Simulation summary

Na2K2PCl (Pmn2_1) by PET-OMat-S (machine-learned potential) => cell volume per atom 29.7 Å^3/atom
AlGa3O6 (Cm) by PBE => cell volume per atom 10.7 Å^3/atom
TaTiSi4 (P2/c) by PBEsol => cell volume per atom 14.0 Å^3/atom
SnGe (P6_3mc) by r²SCAN => cell volume per atom 28.7 Å^3/atom
MnTiO3 (manganese(II) titanate) (R3c) by PBEsol+U (remark: not the ground state) => cell volume per atom 10.8 Å^3/atom; vs expt.: MnTiO3 (R-3): volume = 10.89 Å³/atom (diffraction)
TlInS2 (thallium indium disulfide) (I222) by r²SCAN => cell volume per atom 26.2 Å^3/atom; vs expt.: TlInS2 (P63/mmc): volume = 23.63 Å³/atom (diffraction)
GaIn3N4 (Pm) by PET-MAD-S 1.6 (machine-learned potential) => cell volume per atom 14.4 Å^3/atom
K3SbS4 (potassium thioantimonate) (Cmc2_1) by PBE+D3 => cell volume per atom 29.2 Å^3/atom; vs expt.: volume = 29.12 Å³/atom (diffraction)
GaInO3 (R3c) by MACE-MPA-0 (machine-learned potential) => cell volume per atom 11.4 Å^3/atom; vs expt.: GaInO3 (P63/mmc): volume = 11.42 Å³/atom (diffraction)
rutile germania by PET-OMat-S (machine-learned potential) => cell volume per atom 9.8 Å^3/atom; vs expt.: volume = 9.20 Å³/atom (diffraction)
sphalerite (zinc sulphide) by PBE => cell volume per atom 20.2 Å^3/atom; vs expt.: volume = 19.84 Å³/atom (diffraction)
Fe2PAsSe6 (Cm) by rev-vdW-DF2 => cell volume per atom 20.6 Å^3/atom
NiPdGe2 (P2_1/m) by PBEsol => cell volume per atom 14.5 Å^3/atom
rutile stannic oxide by PW91 => cell volume per atom 13.0 Å^3/atom; vs expt.: volume = 11.97 Å³/atom (diffraction)
Sb2Te3 (antimony(III) telluride) (R-3m) by PBE+D3(BJ) => cell volume per atom 31.4 Å^3/atom; vs expt.: volume = 31.24 Å³/atom (diffraction)
Cd2SSe (Pmn2_1) by PBEsol => cell volume per atom 26.2 Å^3/atom
Cd3GeS4 (R3m) by PBEsol => cell volume per atom 19.8 Å^3/atom
Au4MnSc (C2/m) by MACE-MPA-0 (machine-learned potential) => cell volume per atom 18.1 Å^3/atom
SrBaPI (R3m) by PBEsol => cell volume per atom 35.9 Å^3/atom
Pb4SnS5 (R-3m) by PBE => cell volume per atom 26.7 Å^3/atom
3R-CuLaO2 by MACE-MPA-0 (machine-learned potential) => cell volume per atom 18.4 Å^3/atom; vs expt.: volume = 18.10 Å³/atom (diffraction)
Fe (iron) (Fm-3m) by PET-OMat-S (machine-learned potential) => cell volume per atom 10.3 Å^3/atom; vs expt.: volume = 11.58 Å³/atom (diffraction)
AgCuCl2 (P-4m2) by PET-OMAD-S (machine-learned potential) => cell volume per atom 21.5 Å^3/atom
titania(B) (C2/m) by rigid-ion Morse (force field) (remark: doubtful: it relaxed to a cell whose proportions differ from the given one's by over 8%) => cell volume per atom 12.3 Å^3/atom; vs expt.: TiO2 (P42/mnm): volume = 10.41 Å³/atom (diffraction)
SnTiSSe3 (Pm) by rev-vdW-DF2 => cell volume per atom 23.5 Å^3/atom
NbHfCN (P-6m2) by PBEsol => cell volume per atom 13.2 Å^3/atom
BiSi2NbO8 (I-4m2) by MACE-MPA-0 (machine-learned potential) => cell volume per atom 12.0 Å^3/atom
Al6NbTi (C2/m) by PET-OMAD-S (machine-learned potential) => cell volume per atom 15.6 Å^3/atom
Al5P3As2 (R3m) by PET-OMAD-S+D3(BJ) (machine-learned potential) => cell volume per atom 20.8 Å^3/atom
Ga2InAs3 (I-4m2) by GFN1-xTB (tight binding) => cell volume per atom 24.6 Å^3/atom
CsCl-type TiFe by PBE => cell volume per atom 12.9 Å^3/atom; vs expt.: volume = 13.18 Å³/atom (diffraction)
V4ON3 (Pm-3m) by PBEsol+U => cell volume per atom 8.6 Å^3/atom